At the DFT-PBE level, fluorite-type HgF2 shows a V/N of 15.0 Å³ per atom. As measured, it has a volume of 14.17 Å³/atom (diffraction).
At the DFT-PBEsol level, HfSiO4 (Cmmm) (at 3 GPa) shows a V/N of 10.1 Å³ per atom. In the lab, HfSiO4 (I41/amd) at ambient pressure shows a volume of 10.73 Å³/atom (diffraction).
At the PET-OMAD-S (machine-learned potential) level, Al3P2Sb (P3m1) shows a V/N of 23.0 Å³ per atom.
According to DFT-PBE, ordered In0.8Ga0.2Bi (I-4m2) has a bulk modulus B_0 of 31 GPa.
At the vdW-DF-C09 level, La2CoSnO6 (P4/mmm) (remark: doubtful: the k-mesh, or the interpolation on it, may be too coarse) shows a mean density of states in a window of roughly ±0.2 eV centred on E_F of 0.171 states/eV per atom and a spin polarization near the Fermi level of -19.27 %.
According to DFT-PBE, a sheet of ZnGeI6 has an electron affinity χ of 5.70 eV.
At the GW (G0W0@PBE) level, BiNaS2 (R-3m) (+1.6% biaxial strain in the (0001) plane) shows a calculated minimum vertical band gap of 2.183 eV. In experiments on BiNaS2 (alloy, Fm-3m), the band gap is 1.4 eV (nanostructure, optical absorption).
At the DFT-PBE level, RuZrSr2O6 (I4/m) shows a V/N of 13.3 Å³ per atom.
At the DFT-PBEsol level, L10 FeNi (-0.75% uniaxial strain along [001]) shows a magnetic moment of 1.64 μB per atom. Experimentally, unstrained Fe0.5Ni0.5 (alloy, Fm-3m) has a saturation moment per atom of 1.65 μB (magnetisation).
According to RPBE, Co (Fm-3m) has a V/N of 11.2 Å³ per atom. Measurements on Co (Fm-3m) find a volume of 11.13 Å³/atom (diffraction).
According to DFT-PBEsol, NbFePb2O6 (P4/mmm) (-1.5% biaxial strain in the (100) plane) has a unit-cell parameter c of 7.788 Å, a density of 9.030 g/cm^3, an average nearest-neighbour interatomic distance of 2.082 Å, a shortest O–X distance (X in the first shell) of 1.934 Å, a maximum distance from O to its first-shell neighbors of 1.998 Å and a perpendicular strain ε_⊥ along the (100) normal of 1.078 %. Experiment gives unstrained PbNb0.5Fe0.5O3 (alloy, rhombohedral perovskite, R3m) a density of 8.47 g/cm³ (ceramic, 298 K, X-ray density, X-ray diffraction).
At the PBE+D3(BJ) level, ZrMo2O8 (P-3m1) (+0.75% biaxial strain in the (0001) plane) shows a static ε_r of 12.9.